{"formula": "CoNi", "sg": "R-3m, #166", "xc": "DFT (PBEsol)", "volume [Å³ per atom]": 10.4}
{"formula": "Pd3Rh", "sg": "I4/mmm, #139", "xc": "PET-OMat-S (machine-learned potential)", "volume [Å³ per atom]": 15.0}
{"formula": "Ca2InIr2Sn3", "sg": "Cm, #8", "xc": "DFT (r2SCAN)", "volume [Å³ per atom]": 22.3}
{"formula": "MgN2Zn2", "sg": "P-3m1, #164", "xc": "WC", "volume [Å³ per atom]": 10.9}
{"formula": "FrO2Y", "sg": "P63/mmc, #194", "xc": "PET-MAD-S 1.6 (machine-learned potential)", "volume [Å³ per atom]": 19.6}
{"formula": "I3RbZn", "sg": "C2/m, #12", "xc": "SevenNet-0+D3(BJ) (machine-learned potential)", "volume [Å³ per atom]": 40.3}
{"formula": "Cu5Ni2Pt", "sg": "I4/mmm, #139", "xc": "DFT (r2SCAN)", "volume [Å³ per atom]": 11.7}
{"formula": "La3LuNi4Sn2", "sg": "Amm2, #38", "xc": "DFT (PBEsol)", "volume [Å³ per atom]": 20.7}
{"formula": "CdCsKMgSb2", "sg": "Pmm2, #25", "xc": "SCAN", "volume [Å³ per atom]": 34.8}
{"formula": "CdHg4MgSe4Te6Zn4", "sg": "P1, #1", "xc": "DFT (r2SCAN)", "volume [Å³ per atom]": 29.9}
{"formula": "C2RuSc", "sg": "P4/nmm, #129", "xc": "DFT (r2SCAN)", "volume [Å³ per atom]": 11.7}
{"formula": "MgHg2O3", "sg": "P1", "xc": "rev-vdW-DF2", "volume [Å³ per atom]": 14.4}
{"formula": "IrSbAs", "sg": "P21/c", "xc": "SevenNet-0 (machine-learned potential)", "volume [Å³ per atom]": 20.3}
{"formula": "wolframite-type magnesium molybdate", "xc": "DFT (r2SCAN)", "volume [Å³ per atom]": 10.9, "experiment": "MgMoO4 (C2/m): volume 13.23 Å³/atom (293 K, diffraction)"}
{"formula": "C2Nb3P2Ti", "sg": "P3m1, #156", "xc": "DFT (r2SCAN)", "volume [Å³ per atom]": 13.4}
{"formula": "Ag3AuRh2Zn6", "sg": "I4mm, #107", "xc": "PET-OMAD-S (machine-learned potential)", "volume [Å³ per atom]": 14.5}
{"formula": "NiCu2Zn3", "sg": "P-3m1", "xc": "r²SCAN+rVV10", "volume [Å³ per atom]": 12.0}
{"formula": "InNi2Sn3", "sg": "Pn-3m, #224", "xc": "DFT (LDA)", "volume [Å³ per atom]": 19.0}
{"formula": "InSiTe3", "sg": "P-31m", "xc": "SevenNet-l3i5+D3(BJ) (machine-learned potential)", "volume [Å³ per atom]": 30.7}
{"formula": "MgPbS2", "sg": "C2/m, #12", "xc": "PET-OMat-S (machine-learned potential)", "volume [Å³ per atom]": 22.5}
{"formula": "AsP3Sb2", "sg": "Cm, #8", "xc": "rev-vdW-DF2", "volume [Å³ per atom]": 24.3}
{"formula": "Ag2Cl3Rb", "sg": "Immm, #71", "xc": "DFT (PBEsol)", "volume [Å³ per atom]": 25.8}
{"formula": "AuSn", "sg": "P4/mmm, #123", "xc": "DFT (PBEsol)", "volume [Å³ per atom]": 21.2, "experiment": "AuSn (P63/mmc): volume 22.35 Å³/atom (diffraction)"}
{"formula": "AlCuIrZr", "sg": "F-43m, #216", "xc": "MACE-MPA-0 (machine-learned potential)", "volume [Å³ per atom]": 15.8}
{"formula": "FH2K2Rb", "sg": "I4/mmm, #139", "xc": "PET-MAD-S 1.6+D3(BJ) (machine-learned potential)", "volume [Å³ per atom]": 21.7}
{"formula": "AlInRh4Sc2", "sg": "P4/mmm, #123", "xc": "DFT (r2SCAN)", "volume [Å³ per atom]": 15.6}
{"formula": "NSc2", "sg": "P63mc, #186", "xc": "PET-OMAD-S (machine-learned potential)", "volume [Å³ per atom]": 15.6}
{"formula": "Au3Zn7Cu", "sg": "Cm", "xc": "DFT (PBEsol)", "volume [Å³ per atom]": 14.4}
{"formula": "BaCaMgMoO6", "sg": "F-43m", "xc": "PET-MAD-S 1.6 (machine-learned potential)", "volume [Å³ per atom]": 12.6}
{"formula": "NbFeCoGa", "sg": "F-43m", "xc": "DFT (PBEsol)", "volume [Å³ per atom]": 12.6}
{"formula": "GeS2Se4Sn2", "sg": "C2/m, #12", "xc": "rVV10", "volume [Å³ per atom]": 24.6}
{"formula": "Al4As3GaN2", "sg": "R3m, #160", "xc": "DFT (PBEsol)", "volume [Å³ per atom]": 17.6}